DFT results

MnIrCoAl [P42/mmc] | PBEsol | electronic density of states near the Fermi level (within about 0.4 eV): 0.432 states/eV per atom | DOS spin polarization near E$_{F}$: 67.51 % | highest spin magnetic moment among all atomic sites: 2.961 μ_B | ΔE relative to the F-43m configuration: 3.448 meV per atom
LaPdMnGe$_{2}$ [I-4m2], moments aligned in the same direction | MS-PBEl | electronic density of states near the Fermi level (within about 0.4 eV): 0.395 states/eV per atom | DOS spin polarization near E$_{F}$: 4.44 % | highest spin magnetic moment among all atomic sites: 3.731 μ_B
TlCuO [P21/m] | PBEsol | electronic density of states near the Fermi level (within about 0.4 eV): 0.168 states/eV per atom
Fe$_{12}$Ga$_{2}$SiGe [I4/mmm], ferromagnetically ordered | optPBE-vdW | electronic density of states near the Fermi level (within about 0.4 eV): 0.959 states/eV per atom | DOS spin polarization near E$_{F}$: -11.94 % | highest spin magnetic moment among all atomic sites: 2.478 μ_B
MnAl$_{2}$Ga [P6$_{3}$/mmc], ↑↓↑↓ spin order | MGGAC | electronic density of states near the Fermi level (within about 0.4 eV): 0.431 states/eV per atom | highest spin magnetic moment among all atomic sites: 2.744 μ_B
Hf$_{2}$Sn$_{3}$Se$_{10}$ [C2/m], (001) biaxial strain, ε = +0.75% | rev-vdW-DF2 | electronic density of states near the Fermi level (within about 0.4 eV): 0.333 states/eV per atom | strain energy per atom: 0.591 meV per atom | average in-plane stress (tensile positive): 0.515 GPa
Np$_{2}$Te$_{5}$ [P4$_{2}$/nmc], [110] axis strained uniaxially by +1% | r²SCAN | electronic density of states near the Fermi level (within about 0.4 eV): 0.879 states/eV per atom | DOS spin polarization near E$_{F}$: 52.29 % | highest spin magnetic moment among all atomic sites: 3.655 μ_B | strain energy per atom: 0.295 meV per atom | σ (uniaxial, tension positive): 0.278 GPa
P$_{13}$C$_{2}$ [R-3m] | SCAN+rVV10 | electronic density of states near the Fermi level (within about 0.4 eV): 0.372 states/eV per atom
WNbSeTe$_{3}$ [P3m1], under +0.75% shear between [1-100] and [11-20] | TM | electronic density of states near the Fermi level (within about 0.4 eV): 0.497 states/eV per atom
delta-MoN [P63mc] | HSE12s+SOC | electronic density of states near the Fermi level (within about 0.4 eV): 0.269 states/eV per atom
LiZrPdGa [P-43m] | r²SCAN | electronic density of states near the Fermi level (within about 0.4 eV): 0.258 states/eV per atom
SiNiGe [Pnma] | PBEsol | electronic density of states near the Fermi level (within about 0.4 eV): 0.336 states/eV per atom
Zr8FeCoZn2 [I4/mmm] | HSE06 | electronic density of states near the Fermi level (within about 0.4 eV): 0.606 states/eV per atom | DOS spin polarization near E$_{F}$: -14.92 % | highest spin magnetic moment among all atomic sites: 2.172 μ_B
MoCoGe [Pnma], under 4 GPa pressure | PBEsol | electronic density of states near the Fermi level (within about 0.4 eV): 0.914 states/eV per atom
Y$_{6}$AsBi$_{3}$Sb$_{2}$ [C2], [100] axis strained uniaxially by -1.5% | PBEsol | electronic density of states near the Fermi level (within about 0.4 eV): 0.182 states/eV per atom | strain energy per atom: 1.430 meV per atom | σ (uniaxial, tension positive): -1.040 GPa
NbPdSi [Pnma], (010) biaxial strain, ε = +1.2% | r²SCAN | electronic density of states near the Fermi level (within about 0.4 eV): 0.525 states/eV per atom | strain energy per atom: 2.983 meV per atom | average in-plane stress (tensile positive): 2.580 GPa
Pt$_{10}$SeS$_{7}$ [P1] | r²SCAN | electronic density of states near the Fermi level (within about 0.4 eV): 0.289 states/eV per atom
Fe$_{2}$Pd$_{5}$ [C2/c], [010] axis strained uniaxially by -2.4% | PBEsol | electronic density of states near the Fermi level (within about 0.4 eV): 0.850 states/eV per atom | DOS spin polarization near E$_{F}$: -53.82 % | highest spin magnetic moment among all atomic sites: 3.129 μ_B | strain energy per atom: 4.824 meV per atom | σ (uniaxial, tension positive): -4.726 GPa
Hg$_{6}$S$_{2}$SeTe$_{3}$ [Pmmm] | r²SCAN | electronic density of states near the Fermi level (within about 0.4 eV): 0.421 states/eV per atom
Mn3AuN [P-4m2], +3% biaxial strain in the (110) plane | OFR2 | electronic density of states near the Fermi level (within about 0.4 eV): 0.613 states/eV per atom | highest spin magnetic moment among all atomic sites: 3.630 μ_B
Re$_{2}$Se$_{3}$Te [P-6m2] | r²SCAN+D3(BJ) | electronic density of states near the Fermi level (within about 0.4 eV): 0.527 states/eV per atom | DOS spin polarization near E$_{F}$: 54.05 % | highest spin magnetic moment among all atomic sites: 0.855 μ_B
MoAl$_{12}$ [Im-3] | HSE06 | electronic density of states near the Fermi level (within about 0.4 eV): 0.249 states/eV per atom
Cu$_{4}$CdSnS$_{6}$ [P2/m] | MS-PBEl | electronic density of states near the Fermi level (within about 0.4 eV): 0.413 states/eV per atom
Ba$_{2}$Mg$_{4}$PdPt [Pm] | PBEsol | electronic density of states near the Fermi level (within about 0.4 eV): 0.545 states/eV per atom
Zr$_{5}$CrN$_{6}$ [C2/m] | r²SCAN (remark: not the ground state) | electronic density of states near the Fermi level (within about 0.4 eV): 0.323 states/eV per atom | DOS spin polarization near E$_{F}$: 8.74 % | highest spin magnetic moment among all atomic sites: 2.616 μ_B
TaNbC2 [P2/m], P2/m order | PBEsol | electronic density of states near the Fermi level (within about 0.4 eV): 0.333 states/eV per atom
monoclinic MoNi2Ru2Si6Ta [Cm, No. 8] | vdW-DF | electronic density of states near the Fermi level (within about 0.4 eV): 0.422 states/eV per atom
Sn$_{5}$Ge$_{10}$Pb [P3m1], (0001) biaxial strain, ε = -1% | optB88-vdW | electronic density of states near the Fermi level (within about 0.4 eV): 0.125 states/eV per atom
AgNi8CuSn2 [P3m1] | r²SCAN+rVV10 | electronic density of states near the Fermi level (within about 0.4 eV): 1.015 states/eV per atom
Ti$_{10}$Zn$_{8}$GaGe [I4/mmm] | HSE06 | electronic density of states near the Fermi level (within about 0.4 eV): 0.669 states/eV per atom
CrSb$_{2}$ [Pnn2], [100] axis strained uniaxially by +1% | LDA | electronic density of states near the Fermi level (within about 0.4 eV): 0.419 states/eV per atom | highest spin magnetic moment among all atomic sites: 2.928 μ_B [experiment: unstrained CrSb2 (marcasite, Pnnm): ordered moment = 1.94 μB (for Cr, neutron diffraction)]
YCoNi3Sn6 [Cm], -3% biaxial strain in the (001) plane | r²SCAN | electronic density of states near the Fermi level (within about 0.4 eV): 0.518 states/eV per atom | strain energy per atom: 10.39 meV per atom | average in-plane stress (tensile positive): -2.941 GPa